With rVV10, we obtain for AlB2-type CrB$_2$ (-0.5% strain applied along the [0001] axis) a total magnetic moment per atom of 0.00 μ_B/atom.
Calculations on tetragonal CoPdSi$_4$ [P4/mmm] with WC yield an electronic density of states near the Fermi level (within about 0.2 eV) of 0.218 states/eV per atom.
With HSE06 hybrid DFT, we obtain for Al7P4Sb3 [R3m] a calculated direct gap E$_g$,dir of 1.141 eV.
With DFT (PBEsol), we obtain for cubic HfMnIrRh [F$\bar{4}$3m] an electronic density of states near the Fermi level (within about 0.2 eV) of 0.333 states/eV per atom, a ⟨v$_F$⟩ of 3.879 10⁵ m/s, a spin polarisation near the Fermi level of -42.64 %, a shear modulus (VRH average) of 69.02 GPa, an aggregate Young's modulus Y (VRH) of 186.8 GPa and an elastic stiffness c11 of 256.4 GPa.
With SCAN, we obtain for CsCrTe2 [R3m] a calculated E$_g$ of 0.68 eV.
Calculations on monoclinic Ag$_6$Si$_2$O$_7$ [P2/c] with GW (G0W0 from r2SCAN) yield a calculated direct gap E$_g$,dir of 1.771 eV.
With DFT (PBEsol), we obtain for tetragonal Hf$_3$Ni$_4$ [I4/mmm] (lattice parameters set to Ti$_3$Ni$_4$ values) a calculated E$_g$ of 0.00 eV.
Calculations on FeSi-type PtAl with MEAM (force field) yield an atomic volume of 14.5 Å³/atom.
Calculations on cubic ordered W$_{0.5}$Mo$_{0.5}$ [Fd$\bar{3}$m] with HSE06 hybrid DFT yield an atomic volume of 15.6 Å³/atom.
With r2SCAN meta-GGA, we obtain for tetragonal MoMn$_3$Pd$_{12}$ [P4/mmm] (under 3 GPa) an electronic density of states near the Fermi level (within about 0.4 eV) of 0.681 states/eV per atom, a spin polarisation near the Fermi level of 0.68 % and a largest on-site spin moment of 4.126 Bohr magnetons.
Calculations on WPt5 [P4/mmm] (at 5 GPa) with vdW-DF3-opt1 yield an electronic density of states near the Fermi level (within about 0.2 eV) of 1.184 states/eV per atom.
With HSE06 hybrid DFT, we obtain for monoclinic Pb3SnSeSTe2 [Cm, monoclinic] a calculated E$_g$ of 0.91 eV.
Calculations on trigonal Fe$_3$Ir$_2$Ni$_5$ [P3m1] (-1.5% strain applied along the [0001] axis) with r2SCAN meta-GGA yield a total magnetic moment per atom of 1.27 μ_B/atom.
Calculations on HfZrN2 [C2/m] (+0.5% biaxial strain in the (001) plane) with PET-OMAD-S (machine-learned potential) yield an atomic volume of 11.6 Å³/atom.
In experiments on PtSn4 (Ccce), the volume is 23.39 Å³/atom (diffraction). With DFT (PBEsol), we obtain for orthorhombic PtSn$_4$ [Ccce] an atomic volume of 23.3 Å³/atom.
With DFT (PBEsol), we obtain for tetragonal LaIr$_2$Sn$_2$ [I4/mmm] a lowest ω$_{opt}$(Γ) (< 0 if imaginary) of 74.09 cm⁻¹.
With r2SCAN meta-GGA, we obtain for trigonal Al$_2$WO$_6$ [P$\bar{3}$1m] a calculated E$_g$ of 2.78 eV.
With mBJ, we obtain for orthorhombic Pb$_3$O$_4$ [Pbam] (under 9 GPa) a calculated direct gap E$_g$,dir of 1.765 eV.
Calculations on Ga2Sb4P5As [P3m1] with DFT (PBEsol) yield a density of 4.445 g/cm3, a mean distance to the closest neighbouring atom of 2.497 Å, a cell parameter a of 3.803 Å, a length of lattice vector c of 25.54 Å and an average nearest-neighbor distance at the 4-coordinate Sb site of 2.804 Å.
With rev-vdW-DF2, we obtain for SnC2O4 [C2/c] an atomic volume of 13.5 Å³/atom.
With PET-OMat-S (machine-learned potential), we obtain for Zr4N [Pm-3m] a ΔH$_f$ of -0.75 eV per atom.
Calculations on hexagonal TmNiGe [P6$_3$/mmc] (lattice parameters set to TmAuGe values) with HISS yield an electronic density of states near the Fermi level (within about 0.2 eV) of 0.459 states/eV per atom, a spin polarisation near the Fermi level of -1.65 % and a largest on-site spin moment of 1.996 Bohr magnetons.
With PET-OMat-S (machine-learned potential), we obtain for Zr2MoSb [P4/mmm] a shear modulus (VRH average) of 46.04 GPa, an aggregate Young's modulus Y (VRH) of 123.0 GPa, an elastic stiffness c11 of 194.5 GPa, an elastic stiffness c12 of 95.74 GPa, an elastic stiffness c13 of 85.48 GPa and an elastic stiffness c33 of 201.4 GPa.
With rSCAN, we obtain for SrCd6As2 [P4/mmm] (at 3 GPa) (remark: doubtful) an electronic density of states near the Fermi level (within about 0.2 eV) of 0.373 states/eV per atom.